First-principles data

We ran HSE06 on HfRh2Ni (space group P4/mmm) and found that its formation energy is -0.76 eV/atom.
When WVGeSi3 (space group Cm) is calculated with PBEsol, the density of states within about 0.2 eV of the Fermi level is 0.333 states/eV per atom, the shear modulus (Hill average) is 160.7 GPa, the Young's modulus (Hill average) is 379.0 GPa, the Drude plasma energy (mean over directions) is 3.687 eV, the resistivity times mean free path, ρλ (mean over directions) is 17.02 10⁻¹⁶ Ω m² and the Poisson's ratio (Hill average) is 0.179.
We ran HSE06 on BaAgGa3 (space group Fmm2) and found that its density of states within about 0.4 eV of the Fermi level is 0.362 states/eV per atom.
We ran HSE12 on trigonal GaHgCl (space group P3m1, trigonal) and found that its calculated smallest direct gap is 2.297 eV.
We ran PET-MAD-S 1.6 (machine-learned potential) on tetragonal In₄AuAgSc₆ (space group I4/mmm, tetragonal) and found that its volume is 21.5 Å³/atom.
We ran r²SCAN+rVV10 on MgScZr (space group P4/nmm) and found that its volume is 23.2 Å³/atom.
When rhombohedral Al₂Ga₅P₄As₃ (space group R3m, rhombohedral) is calculated with r2SCAN, the volume is 21.4 Å³/atom.
When rhombohedral Zn₄MgS₄Se (space group R3m, rhombohedral) (+3% biaxial strain in the (0001) plane) is calculated with PBEsol, the static dielectric constant is 9.4.
We ran r²SCAN+D3(BJ)-ATM on MgHgZnS3 (space group Imm2) and found that its volume is 22.4 Å³/atom.
When hollandite TiO2 (space group I4/m) is calculated with r2SCAN, the lowest optical phonon at the zone centre (negative if imaginary) is 93.74 cm⁻¹.
We ran PBEsol on BaZn2GeAl (space group I4mm) (on the lattice of BaZn2GeSi) and found that its mean distance to the nearest neighbour is 2.702 Å and its mean distance from the Al site to its 5 nearest neighbours is 2.556 Å.
We ran MACE-MPA-0 (machine-learned potential) on orthorhombic TiAg₂Rb₂Se₄ (space group C222, orthorhombic) and found that its lowest optical phonon at the zone centre (negative if imaginary) is 22.83 cm⁻¹.
We ran PBEsol on orthorhombic WZrTaSi₆ (space group Fmm2, orthorhombic) and found that its lowest optical phonon at the zone centre (negative if imaginary) is 109.6 cm⁻¹, its electron-phonon coupling constant λ is 0.320 and its electrons' mean free path at 300 K is 9.673 nm.
We ran HSE06 on orthorhombic Al₄AsSb₃ (space group Amm2, orthorhombic) (at 3 GPa) and found that its calculated smallest direct gap is 1.217 eV.
When CdAl4As4Te (space group R3m) is calculated with mBEEF, the formation energy is -0.57 eV/atom.
When orthorhombic PbNb₅ (space group Cmmm, orthorhombic) is calculated with PBEsol, the density is 10.12 g/cm³, the mean distance to the nearest neighbour is 2.815 Å, the lattice constant a is 4.640 Å, the lattice constant b is 13.75 Å, the lattice constant c is 3.456 Å and the mean distance from the Nb site to its first shell of neighbours is 2.986 Å.
We ran HSEsol on cubic ZnW₃ (space group Pm3̄n, cubic) and found that its density of states within about 0.2 eV of the Fermi level is 0.236 states/eV per atom.
When tetragonal Ga₂ZnS₄ (space group I4̄2m, tetragonal) is calculated with PET-OMat-S+D3(BJ) (machine-learned potential), the volume is 20.4 Å³/atom.
We ran PBEsol on orthorhombic PdPt (space group Pmmn, orthorhombic) and found that its phonon-limited resistivity at 300 K is 9.7 μΩ cm.
We ran r2SCAN on beta-cristobalite SiO2 (space group I-42d) and found that its volume is 15.0 Å³/atom. When SiO2 (P3221) is measured, the volume is 12.56 Å³/atom (diffraction).
We ran r²SCAN+D3(BJ)-ATM on rhombohedral W₆Ta (space group R3̄m, rhombohedral) and found that its density of states within about 0.2 eV of the Fermi level is 0.358 states/eV per atom.
We ran r2SCAN on hexagonal InAu₃Sb (space group P6̄m2, hexagonal) and found that its density is 12.32 g/cm³, its mean distance to the nearest neighbour is 2.752 Å, its lattice constant a is 4.728 Å, its lattice constant c is 5.760 Å and its mean distance from the Au site to its 11 nearest neighbours is 3.031 Å.
We ran PBEsol on ZrNb2C2 (space group R-3m) and found that its elastic constant C33 is 441.5 GPa, its elastic constant C44 is 109.5 GPa, its Drude plasma energy (mean over directions) is 3.277 eV, its Drude plasma energy (in the basal plane) is 3.420 eV, its Drude plasma energy (along c) is 2.970 eV and its resistivity times mean free path, ρλ (mean over directions) is 23.41 10⁻¹⁶ Ω m².
We ran SevenNet-0 (machine-learned potential) on Cd3Hg2SeTe4 (space group R3m) (-2.4% biaxial strain in the (10-10) plane, other dimensions held) and found that its energy relative to the unstrained cell is 10.46 meV/atom and its mean in-plane stress, positive in tension is -2.065 GPa.
We ran TPSSh on tetragonal Zn₄MgSe₅ (space group I4̄m2, tetragonal) and found that its calculated band gap is 2.30 eV.
When zinc-blende BP (space group F4̄3m, cubic) (-1% uniaxial strain along [110]) is calculated with LDA, the energy relative to the unstrained cell is 1.400 meV/atom and the uniaxial stress, positive in tension is -3.925 GPa.
When tetragonal ScY₂MgP (space group P4/mmm, tetragonal) is calculated with HSE06, the lowest optical phonon at the zone centre (negative if imaginary) is 86.97 cm⁻¹.
We ran RPA@PBEsol on cubic MnVNb₂ (space group Fm3̄m, cubic) (remark: doubtful: it includes the strain energy of another functional's geometry) and found that its formation energy is -0.05 eV/atom.
When tetragonal CdNiYSi₂ (space group I4̄m2, tetragonal) is calculated with MACE-MPA-0 (machine-learned potential), the bulk modulus is 103 GPa.
We ran optB88-vdW on AlAsSiSe (space group P3m1) (+1% uniaxial strain along [11-20]) (remark: without LO-TO splitting) and found that its highest zone-center phonon frequency is 488 cm-1.
When monoclinic AlCu₂Pt (space group P2/m, monoclinic) is calculated with PET-OMAD-S (machine-learned potential), the volume is 13.0 Å³/atom.
We ran PBEsol on tetragonal Li₂KCsTe₂ (space group P4mm, tetragonal) (remark: without LO-TO splitting) and found that its highest zone-center phonon frequency is 322 cm-1.